According to DFT-PBEsol, V_Sb× (site 1 of 3) in In7P4Sb3 (space group P1, #1) (28-atom supercell, referenced to the pure elements) has a formation enthalpy of 1.85 eV. At the DFT (r2SCAN) level, a neutral Ru vacancy (site 1 of 2) in NbWRu2O8 (space group Pmmm) (36-atom cell, from the pure elements) shows a formation enthalpy of 0.33 eV. At the DFT-PBEsol level, V_Au× (8-fold site) in MgAu6 (space group P4/mmm, #123) (Mg-rich environment, 28 atoms per supercell) shows a formation enthalpy of 0.73 eV. According to TASK, Bi_Te (next to 2 Cd and 2 Mg) in Mg3CdTe4 (space group P-4m2, #115) (substitution level 1/16) has a calculated energy gap between occupied and unoccupied states of 0.000 eV. At the DFT (r2SCAN) level, YLu3Ni16Cd4 (space group P-43m, #215) shows a mass density of 10.01 g/cm3, a nearest-neighbor distance averaged over all atoms of 2.571 Å, a lattice parameter along the a axis of 6.927 Å, an Y–neighbour distance averaged over the 16 closest atoms of 2.920 Å and a Lu–neighbour distance averaged over the 16 closest atoms of 2.900 Å. According to DFT-PBEsol, YMg7C8N16 (space group C2/m, #12) (near configuration) (remark: doubtful) has an energy of the pair relative to the two isolated defects of -0.408 eV. At the DFT (r2SCAN) level, BaMgGa3 (space group I-4m2) shows a lowest optical phonon frequency at Γ (imaginary shown as negative) of 82.38 cm^-1. At the hybrid DFT (HSE06) level, O_i× in LiLuNiSn (space group F-43m, #216) (32-atom supercell, referenced to the pure elements) (remark: doubtful: it includes the strain energy of another functional's geometry) shows a formation enthalpy of -1.89 eV. At the DFT (r2SCAN) level, P_i× in Y2RuNi3P4 (space group P-4m2, #115) (30-atom supercell, referenced to the pure elements) shows a formation enthalpy of 3.13 eV. At the r2SCAN+D3(BJ) level, Cl substituting for O (4-fold site) in Mg2BiVO6 (space group Cmcm) (1 in 24) shows a net spin magnetic moment per cell of 1 Bohr magnetons and a largest single-site spin moment (m_max) of 0.378 Bohr magnetons. According to DFT-PBEsol, In substituting for Ga (3-fold site) in BaMg2Ga6 (space group Immm) (1 in 24) has a near-Fermi-level density of states (DOS, window half-width ≈ 0.4 eV) of 0.336 states/eV per atom. At the DFT-PBEsol level, V_In× (site 1 of 3) in In3NAsSb (space group Cm, #8) (36-atom supercell, referenced to the pure elements) shows a formation enthalpy of 0.98 eV. At the DFT (r2SCAN) level, V_Sn× (site 2 of 2) in HfSn3O8 (space group Immm, #71) (periodic cell with 24 atoms) shows a net spin magnetic moment per cell of 4 Bohr magnetons and a largest single-site spin moment (m_max) of 0.922 Bohr magnetons. At the BEEF-vdW level, a (110)-oriented Ti3RuPd4 surface (space group P4/mmm, #123) (film thickness 6.7 Å) (remark: doubtful: it includes the strain energy of another functional's geometry) shows a surface energy of 1.71 J m⁻². At the DFT-PBEsol level, Fe3Sn (space group P63/mmc, #194) shows a V/N of 13.2 Å^3/atom. Experiment gives it a volume of 13.98 Å³/atom (diffraction). According to HSE12, Ga_Sn in a sheet of InSnTe (substitution level 1/8) (remark: doubtful) has a net spin magnetic moment per cell of 0.000 Bohr magnetons and a largest single-site spin moment (m_max) of 0.000 Bohr magnetons. At the hybrid DFT (HSE06) level, V_In× in InAl3P4 (space group P-4m2, #115) (64-atom supercell, referenced to the pure elements) (remark: doubtful: it includes the strain energy of another functional's geometry) shows a formation enthalpy of 4.85 eV. According to revTPSS, Ca4PdAg (space group P4/mmm, #123) has a near-Fermi-level density of states (DOS, window half-width ≈ 0.4 eV) of 0.558 states/eV per atom. At the r2SCANh level, SiO2 (space group C2/c) shows a calculated maximum gap around the Fermi energy of 7.363 eV and a calculated energy gap between occupied and unoccupied states of 7.363 eV. As measured, SiO2 (quartz, P3121) has a band gap of 9.0 eV (approximate). According to DFT (LDA), the (11-20) surface of MgHfAs2 (space group R-3m) (7.6 Å film) has an ionization potential of 4.71 eV. At the HSEsol level, CaPb4S5 (space group Immm) shows a calculated minimum direct energy gap of 1.335 eV. At the AM05 level, Zn_Ni in nickel aluminate (space group I41/amd, #141) (substitution level 1/4) shows a near-Fermi-level density of states (DOS, window half-width ≈ 0.4 eV) of 0.350 states/eV per atom, a spin polarization ratio near the Fermi energy of -99.90 %, a net spin magnetic moment per cell of 6 Bohr magnetons and a largest single-site spin moment (m_max) of 1.598 Bohr magnetons. At the PBEsol+DMFT level, TaNbW2 (space group Fm-3m) shows a largest persistent d-electron local moment in the paramagnet of 0.000 Bohr magnetons, a highest instantaneous on-site magnetic moment of the d electrons of 1.702 Bohr magnetons and a quasiparticle mass enhancement of 1.017. According to DFT (r2SCAN), NaLiMgZrSe4 (space group P2/m, #10) has an E_form of -1.50 eV/atom.